Simulation summary

Q: What does r²SCAN give for Ga1 La1 O1 S1 Se1 (P2_1/m) (remark: doubtful)?
A: The harmonic mean of the directional hole effective masses is 0.615 m₀.

Task: estimate the GGA-PBEsol result for chalcopyrite magnesium silicon phosphide (+1.5% shear strain between [100] and [001]).
Answer: computed direct band gap 1.135 eV
In the lab, unstrained MgSiP2 (chalcopyrite, I-42d) shows a band gap of 2.03 eV.

Task: estimate the r2SCAN+D3(BJ)-ATM result for Br2 Cl4 Hf1 K2 (I4/m) (remark: doubtful).
Answer: harmonic mean of the directional hole effective masses 2.017 m₀

Task: estimate the r²SCAN result for Ni1 O6 Se1 Sr1 (P312).
Answer: static dielectric constant κ 10.3

Task: estimate the LAK result for Al1 As1 Ga1 Sb1 (Pmm2) (-0.5% biaxial strain in the (001) plane).
Answer: V/N 27.0 Å³ per atom

Task: estimate the r²SCAN result for Ag1 Sn1 Zn1 Zr1 (Pmmm).
Answer: computed VBM–CBM gap 0.00 eV

Q: What does SCAN+rVV10 give for In1 Li1 O6 Si2 (C222)?
A: The me* is 0.57 m₀.

Task: estimate the LDA result for MgAl (Cmcm).
Answer: computed VBM–CBM gap 0.00 eV
When MgAl (phase not stated) is measured, the band gap is 0 eV (metallic, no gap).

Q: What does WC give for ZrRuPdGa (F-43m)?
A: The V/N is 15.7 Å³ per atom.

Q: What does HSE give for Cu3 Ga4 Pt1 (P4/mmm)?
A: The enthalpy of formation is -0.17 eV per atom.

Q: What does r²SCAN give for lutetium titanate (C2/m)?
A: The mean interatomic distance between lutetium and its 6 nearest neighbouring atoms is 2.219 Å.

Task: estimate the PET-OMat-S (machine-learned potential) result for Al2 As1 In1 P2 (I-4m2).
Answer: modulus of rigidity (Hill average) 38.31 GPa, VRH-averaged elastic modulus E 97.10 GPa, C11 128.9 GPa, C12 28.58 GPa, C13 52.06 GPa and C33 102.3 GPa

Task: estimate the r²SCAN result for lithium triniobate (C2/c).
Answer: computed VBM–CBM gap 3.37 eV
As measured, LiNb3O8 (P21/c) has a band gap of 3.76 eV (powder, diffuse reflectance).

Task: estimate the LDA result for 1T-HfSe2 (P-3m1).
Answer: V/N 23.3 Å³ per atom

Q: What does r²SCAN give for Bi3 Ga1 Mn2 (P-4m2)?
A: The mass density is 9.496 g/cm³, the avg. NN distance rNN is 2.943 Å, the a-axis lattice constant is 4.166 Å, the c-axis length is 8.125 Å and the average distance from the Mn site to its 9 nearest neighbors is 3.025 Å.

Task: estimate the PBEsol+DMFT result for Ge2 Nb1 W1 (P-6m2).
Answer: maximum dynamically screened moment of a d shell in the paramagnetic state 0.106 μ_B, largest instantaneous d-shell magnetic moment 1.744 μ_B and m*/m_band 1.052

Q: What does r²SCAN give for Hf1 In2 N3 (P-3m1)?
A: The V/N is 12.6 Å³ per atom.

Task: estimate the evGW@r2SCAN result for B1 Ga1 P2 (P-4m2) (+1.6% uniaxial strain along [100]).
Answer: computed VBM–CBM gap 1.54 eV

Q: What does r²SCAN give for Co1 Mo4 Si1 (I422)?
A: The enthalpy of formation is -0.13 eV per atom.

Task: estimate the PET-OMat-S+D3(BJ) (machine-learned potential) result for C2 Si1 Zr1 (P3m1) (at 10 GPa).
Answer: V/N 12.5 Å³ per atom

Task: estimate the r²SCAN result for Al9 Nb2 Ti1 (Fmmm) (at 5 GPa).
Answer: a-axis lattice constant 5.354 Å, length of lattice vector b 8.476 Å, c-axis length 16.05 Å, mass density 4.344 g/cm³, avg. NN distance rNN 2.666 Å and min. Ti–1NN distance 2.651 Å

Task: estimate the GGA-PBEsol result for Ta4 W1 (R-3m).
Answer: DOS within ~0.2 eV of EF 1.071 states/eV per atom

Task: estimate the MACE-MPA-0 (machine-learned potential) result for ScCdPd4 (F-43m) (remark: without LO-TO splitting).
Answer: ω_max(Γ) 278 cm-1

Q: What does r²SCAN give for C2 Pb1 Si5 (Amm2)?
A: The DOS within ~0.2 eV of EF is 0.195 states/eV per atom.

Task: estimate the HSE result for Al6 Co1 Cu2 Ir2 Ni1 (I4mm).
Answer: isotropic aggregate VP 6.045 km/s, transverse elastic wave velocity in the polycrystal 3.454 km/s and θD from elastic constants 490.3 K

Task: estimate the r2SCAN+D4 result for K1 Rb1 Se4 Sr1 Zn2 (Cm).
Answer: me* 0.25 m₀

Q: What does revTPSS give for TiPtNiZn (F222)?
A: The computed VBM–CBM gap is 0.00 eV.

Q: What does WC give for nickel disilicide (I4/mcm)?
A: The V/N is 12.3 Å³ per atom.
In the lab, NiSi2 (Fm-3m) shows a volume of 13.17 Å³/atom (diffraction).

Task: estimate the PET-OMAD-S (machine-learned potential) result for Rh5Cd (P4/mmm) (-1.2% uniaxial strain along [110]).
Answer: strain energy Es 1.840 meV/atom and uniaxial tensile stress (negative in compression) -3.461 GPa

Q: What does GGA-PBEsol give for ordered Ba0.5Ca0.5As6 (Pm)?
A: The V/N is 23.4 Å³ per atom.

Q: What does HSE give for Au4 Ca1 La1 Pd6 (Immm)?
A: The computed VBM–CBM gap is 0.00 eV.

Q: What does GFN1-xTB (tight binding) give for B3N2P (I-4m2) (at 6 GPa) (remark: without LO-TO splitting)?
A: The ω_max(Γ) is 1009 cm-1.